Computed values

DFT (PBEsol) gives BaScSiF [P4/nmm] a calculated band gap Eg of 0.49 eV.

HSE06+D3 gives C8H26Al2N4 [P-1] a volume of 8.3 A^3/atom.

DFT (r2SCAN) predicts that Rh4CuAl5 [P4/mmm] (-1.2% equibiaxial strain in (001)) has an εzz (z normal to the (001) plane) of 1.128 %.

DFT (PBEsol) predicts that CrCo4Rh2Pd [P-4m2] (in the unit cell of CrIr4Rh2Pd) (remark: doubtful) has a magnetic moment per atom of 0.74 μB per atom.

DFT (PBEsol) predicts that In3GaAl3As7 [R3m] has a calculated Eg^dir of 0.184 eV.

DFT-LDA gives C2Cl4N3P [Cmcm] (-0.75% equibiaxial strain in (010)) a calculated Eg^dir of 3.417 eV.

DFT (r2SCAN) gives ordered Cd0.6Zn0.4Se0.6Te0.4 [Cm] a calculated band gap Eg of 0.89 eV.

AM05 gives HfSe [Cmcm] (remark: doubtful: it includes the strain energy of another functional's geometry) a heat of formation of -1.17 eV per atom.

WC predicts that KH2PO3S [Cm] has a heat of formation of -1.55 eV per atom.

hybrid DFT (HSE06) gives Pb2LiCuS2F2 [P-4m2] a calculated band gap Eg of 2.05 eV.

DFT (r2SCAN) gives TaVAl6 [Cmmm] (+2% biaxial strain in the (010) plane) a maximum first-shell V–neighbour separation r_max of 2.867 Å and an εzz (z normal to the (010) plane) of -0.491 %.

hybrid DFT (HSE06) gives CaLa3Pt2Si2 [P-1] a calculated band gap Eg of 0.00 eV.

r2SCAN+SOC gives Hf4Ru5Ga [P4/mmm] a volume of 16.2 A^3/atom.

DFT (PBEsol) gives Ta2Nb5 [I4/mmm] (ε_biax = +2% in the (001) plane, all other strains zero) a calculated band gap Eg of 0.00 eV.

PET-OMat-S (machine-learned potential) gives Cr3Fe3Ge2 [R32] a heat of formation of 0.01 eV per atom.

r2SCAN+D3(BJ) predicts that CH3SiNO [Pnma] (at 2 GPa) has a volume of 10.6 A^3/atom.

DFT (PBEsol) predicts that Zn2SiO4-V (+1.5% equibiaxial strain in (001)) has a volume of 10.1 A^3/atom. In the lab, unstrained Zn2SiO4 (Imma) shows a volume of 9.90 Å³/atom (diffraction).

r2SCAN+rVV10 predicts that ZrS2 [R-3m] has a volume of 23.4 A^3/atom.

DFT (r2SCAN) gives CaSe2 [C2/c] a heat of formation of -1.44 eV per atom.

DFT (r2SCAN) gives RbFeF6 [R-3m] (in the unit cell of RbRuF6) a single-crystal elastic constant C44 of 3.40 GPa and a max. atomic spin moment ms of 2.513 μ_B.

r2SCAN+rVV10 predicts that MgSe [P63/mmc] has a bulk elastic modulus of 55 GPa. Measurements on MgSe (Fm-3m) find a bulk modulus of 62.8 GPa (powder, energy-dispersive X-ray diffraction under pressure).

DFT (PBEsol) gives SrTaAsO6 [P312] a lowest optical-branch frequency at the BZ center (negative for an imaginary mode) of 77.45 cm-1.

vdW-DF-C09 gives CaLaZn [I4mm] a volume of 28.5 A^3/atom.

PET-OMAD-S (machine-learned potential) predicts that Y2S2Te [I4/mmm] has a heat of formation of -1.66 eV per atom.

DFT (r2SCAN) gives Cd2Hg4S3Se3 [P3m1] (ε_biax = +3.6% in the (0001) plane, all other strains zero) an energy difference ΔE with respect to the unstrained lattice of 24.58 meV per atom and a mean in-plane normal stress in the tension-positive convention of 3.760 GPa.

rVV10 predicts that HfSiSe [P4/nmm] (remark: doubtful: it relaxed to a cell whose proportions differ from the given one's by over 8%) has a volume of 19.4 A^3/atom. When it is measured, the volume is 18.27 Å³/atom (diffraction).

DFT (r2SCAN) predicts that Ca3Ag3SbP2 [P-6] (on the lattice of Ca3Ag3AsP2) has a mean nearest-neighbour distance of 2.765 Å and a mean bond length between the Sb site and its 9 nearest neighbours of 2.985 Å.

hybrid DFT (HSE06) gives Cd4MgS5 [I-4m2] a calculated Eg^dir of 2.530 eV.

r2SCAN+rVV10 predicts that Pd2NiSi4 [R-3m] has a density of states N(E) averaged over approximately EF ± 0.2 eV of 0.320 states/eV per atom.

HSE12s predicts that Au4Ag2Cd3 [C2/m] (-2.4% equibiaxial strain in (010)) has a calculated band gap Eg of 0.00 eV.

OFR2 predicts that CaLa2Ag6 [P6/mmm] (-2.4% uniaxial strain along [11-20]) has a calculated band gap Eg of 0.00 eV.

HSE12s gives Nb2VW [P4/mmm] a volume of 16.1 A^3/atom.